HSE06@PBE run on ordered LiBr0.5Cl0.5 (P4/mmm) finished: calculated band gap = 6.9 eV
DFT-PBEsol run on ordered W0.875Mo0.125 (P-4m2) finished: calculated band gap = 0.0 eV
DFT-PBEsol run on GaZnMgCuS4 (I-4) finished: calculated band gap = 1.5 eV
DFT-PBE run on AlGaO3 (Cm) finished: calculated band gap = 3.0 eV; vs experimental value: AlGaO3 (alloy, R-3c): band gap = 6.45 eV (film, XPS energy-loss onset)
DFT (LDA) run on ordered InTe0.5Se0.5 (P3m1), two-dimensional crystal, thickness of 2 layers finished: calculated band gap = 0.7 eV
DFT (LDA) run on ordered Bi2Se2.5S0.5 (Pm) finished: calculated band gap = 0.2 eV
optB88-vdW run on aluminum arsenide finished: calculated band gap = 1.7 eV; vs experimental value: band gap = 2.2 eV (298 K)
DFT-PBEsol run on RuCu (P4/mmm) finished: calculated band gap = 0.0 eV
HSE06@PBE run on InAlGa6N8 (Pm) finished: calculated band gap = 2.5 eV
HSE03 run on CdBe3O4 (Amm2) finished: calculated band gap = 3.7 eV
DFT-PBEsol run on SnSi2C3 (Cmc2_1) finished: calculated band gap = 2.4 eV
DFT-PBE run on B2 ScRu (Pm-3m), (110) surface, 6.8 Å film finished: calculated band gap = 0.0 eV
B3LYP run on Sb3As5O12 (P1) finished: calculated band gap = 4.8 eV
r2SCAN+rVV10 run on (10-10)-oriented 2H-silicon carbide surface (P6_3mc), 13.4 Å layer with hydrogen surface passivation finished: calculated band gap = 3.0 eV; vs experimental value: bulk SiC (2H, P63mc): band gap = 3.2 eV
DFT-PBE run on cinnabar-type HgSe (P3121), (10-10) surface, 13.5 Å film finished: calculated band gap = 0.9 eV; vs experimental value: bulk HgSe (F-43m): band gap = 0.0 eV (zero-gap material)
DFT-HSE06 run on (0001)-oriented hexagonal sodium bismuthide surface (P6_3/mmc), 4.8 Å thin film finished: calculated band gap = 0.6 eV; vs experimental value: Na3Bi (P63/mmc): band gap = 0.36 eV (film, 1 layer, 5 K, scanning tunnelling spectroscopy)
DFT-PBEsol run on (11-20)-oriented ordered Mg0.5Zn0.5O surface (R3m), 8.1 Å thin film finished: calculated band gap = 1.8 eV; vs experimental value: Mg0.5Zn0.5O (alloy): band gap = 4.5 eV (film)
DFT-PBE run on PdTe2 (Pa-3), (001) surface, 10.0 Å film finished: calculated band gap = 0.0 eV; vs experimental value: bulk PdTe2 (C6, P-3m1): band gap = 0 eV (a metal, no gap)
PBE+SOC run on BiInCs2Br4Cl2 (I4/mmm) (remark: doubtful: the gap is so narrow that the bands may be crossed or inverted) finished: calculated band gap = 0.1 eV
HSE03 run on tetragonal barium titanate finished: calculated band gap = 3.0 eV; vs experimental value: band gap = 3.3 eV (perovskite, approximate)
DFT (LDA) run on Al3GaTe4, sheet finished: calculated band gap = 1.3 eV
DFT-PBE run on (10-11)-oriented Hf2P2S surface (P-3m1), 6.2 Å thin film finished: calculated band gap = 0.5 eV
DFT-r2SCAN run on CaPd2As2, (100) film, about 9 Å thick (on the ordered crystal's own axes), with Sb for the outermost As finished: calculated band gap = 0.0 eV
PBE0@PBE run on Ga2Cd2ZnGeO8 (Cm) finished: calculated band gap = 2.8 eV
DFT-PBEsol run on (11-20)-oriented MnCdSSe surface (R3m), 5.7 Å thin film (remark: not the ground state) finished: calculated band gap = 0.0 eV
DFT-PBEsol run on (010)-oriented SnSrO2 surface (P2_1/m), 8.9 Å thin film finished: calculated band gap = 2.0 eV
DFT-r2SCAN run on (101)-oriented L10 FeNi surface (P4/mmm), 8.2 Å thin film finished: calculated band gap = 0.0 eV
HSE06+D4 run on (100)-oriented ordered Mg0.6Zn0.4O surface (C2/m), 17.3 Å thin film finished: calculated band gap = 0.8 eV
DFT-PBE run on (11-20)-oriented TiCs2Cl3Br3 surface (R3m), 14.8 Å thin film finished: calculated band gap = 1.7 eV
DFT-PBE run on Al3Cu2Ni (P-3m1) finished: calculated band gap = 0.0 eV
GW (G0W0 from PBE) run on α-tungsten trioxide (P4/nmm) finished: calculated band gap = 1.1 eV; vs experimental value: WO3 (monoclinic, P21/c): band gap = 2.8 eV
DFT (LDA) run on Sn2TeS2Se (Cm), two-dimensional crystal, thickness of 2 layers finished: calculated band gap = 0.0 eV